copper aluminium ditelluride (P3m1) (-2% biaxial strain in the (0001) plane) was studied in PBEsol, where its softest optical mode frequency at q = 0 (negative if unstable) equals 34.02 cm^-1.
Pb3HfSn2S9 (Cmmm) was studied in r²SCAN, where its mean atomic volume equals 25.2 Å3/atom.
A freestanding sheet of In3Al2GaO6 was studied in PBEsol, where its calculated band gap equals 0.90 eV.
Within GW (G0W0 from PBE), HfSiN2O (P2_1) is found to have a calculated band gap of 4.91 eV.
Ca2ZrVS6 (P-3m1) was studied in PBE, where its mean atomic volume equals 22.7 Å3/atom.
Within PBEsol, Zn4GeSiO8 (I-4) is found to have a bulk modulus B of 130 GPa.
Within PBE, PtNi2Fe3 (P3m1) (remark: doubtful: it includes the strain energy of another functional's geometry) is found to have a formation energy per atom of -0.05 eV/atom.
La2NiIn5Ga5 (I-4m2) (+1.6% biaxial strain in the (001) plane) was studied in PBE, where its mean atomic volume equals 24.3 Å3/atom.
Within HSE06@PBE, KInP2S7 (C2) (+1.5% biaxial strain in the (010) plane) is found to have a calculated minimum direct band gap of 3.134 eV.
tellurium (C2/m) was studied in PBE, where its mean atomic volume equals 32.8 Å3/atom. Experiment gives Te (P3121) a volume of 33.94 Å³/atom (diffraction).
Within r2SCAN+rVV10, cubic strontium titanium oxide is found to have a calculated minimum direct band gap of 2.564 eV. In the lab, it shows a smallest direct gap of 3.85 eV (spectroscopic ellipsometry at room temperature).
Within PBEsol, Na2CoGeO4 (Pmn2_1) (spins alternating (001) planes) is found to have a calculated minimum direct band gap of 0.295 eV.
Within PBEsol, LaIn6 (P4/nbm) is found to have an a-axis lattice constant of 6.579 Å, a lattice parameter c of 8.544 Å, a ρ of 7.433 g cm⁻³, an average nearest-neighbour interatomic distance of 2.925 Å, a distance from indium to the closest atom in its first coordination shell of 2.737 Å and a maximum distance from In to its first-shell neighbors of 3.441 Å.
KLaNbRuO6 (F-43m) (-1.5% uniaxial strain along [111]) was studied in PBEsol, where its mean atomic volume equals 12.2 Å3/atom.
In2SeS (P-6m2) (+3% biaxial strain in the (0001) plane, other dimensions held) was studied in PBE+D3 (remark: doubtful: the gap is so narrow that the bands may be crossed or inverted), where its calculated minimum direct band gap equals 0.107 eV.
cubic barium titanium oxide was studied in PBEsol, where its mean atomic volume equals 12.7 Å3/atom. Experimentally, it has a volume of 13.14 Å³/atom (298 K, diffraction).
TaV2NbSi4 (Pmmm) (at 4 GPa) was studied in PBEsol, where its mean atomic volume equals 13.8 Å3/atom.
L12 Nb3Si was studied in SevenNet-l3i5 (machine-learned potential), where its formation energy per atom equals -0.23 eV/atom.
Within PBEsol, TiTa6 (R-3) (+2.25% biaxial strain in the (0001) plane, other dimensions held) is found to have a D(E) averaged from about 0.2 eV below to about 0.2 eV above EF of 1.573 states/eV per atom and an average in-plane normal stress (+ tensile, − compressive) of 8.498 GPa.
theta-aluminium oxide (+1.5% biaxial strain in the (001) plane) was studied in TPSS, where its calculated band gap equals 4.36 eV. In experiments on unstrained Al2O3 (θ, C2/m), the band gap is 7.4 eV.
Within r²SCAN, Hf7Nb2 (P-6m2) is found to have a D(E) averaged from about 0.2 eV below to about 0.2 eV above EF of 0.955 states/eV per atom.
Within LDA, tin ditelluride (P6_3mc) (remark: doubtful) is found to have a D(E) averaged from about 0.2 eV below to about 0.2 eV above EF of 0.574 states/eV per atom.
BaSrF2Cl2 (Imma) (-1% uniaxial strain along [010]) was studied in r2SCAN+D4, where its effective mass of electrons equals 0.57 mₑ.
Within rev-vdW-DF2, tin(II) oxide (Cmc2_1) is found to have an effective mass of electrons of 0.29 mₑ.
Within MACE-MPA-0 (machine-learned potential), wurtzite lithium chloride (-2.4% biaxial strain in the (0001) plane) is found to have a mean atomic volume of 20.9 Å3/atom. In experiments on unstrained LiCl (Fm-3m), the volume is 17.00 Å³/atom (diffraction).
Within LAK, In2GaYN4 (P3m1) is found to have a calculated band gap of 1.05 eV.
Cs2Sn2Cl3I3 (P-4m2) was studied in PBEsol, where its hole eff. mass (directional harmonic avg.) equals 0.090 mₑ.
Within PBE, GaAlSb2 (P3m1) (-1.5% biaxial strain in the (11-20) plane) is found to have a softest optical mode frequency at q = 0 (negative if unstable) of 37.98 cm^-1.
Within SCAN, Li2NdIn (Fm-3m) (remark: not the ground state; doubtful: the average over energy may be far from the value at the Fermi level itself, and can even change the other way) is found to have a D(E) averaged from about 0.2 eV below to about 0.2 eV above EF of 0.837 states/eV per atom, an average vF of 1.347 10⁵ m/s and a spin polarisation in the vicinity of the Fermi level of 60.27 %.
Within PBE, CoNiAl2 (P4/mmm) is found to have a D(E) averaged from about 0.2 eV below to about 0.2 eV above EF of 0.560 states/eV per atom, an average vF of 4.232 10⁵ m/s, a spin polarisation in the vicinity of the Fermi level of -4.01 % and a maximum site-projected spin moment of 0.559 μ_B.
Within PBEsol, AgTiCo6C2 (P4/mmm) is found to have a stiffness matrix element C12 of 150.7 GPa, a stiffness matrix element C13 of 155.0 GPa, a stiffness matrix element C33 of 402.6 GPa and a stiffness matrix element C44 of 77.49 GPa.
MoVP2F2 (P-6m2) was studied in r2SCAN+rVV10, where its ρ equals 4.883 g cm⁻³, its average nearest-neighbour interatomic distance equals 2.342 Å, its a-axis lattice constant equals 2.747 Å, its lattice parameter c equals 12.85 Å and its mean bond length between the F site and its 3 nearest neighbours equals 2.232 Å.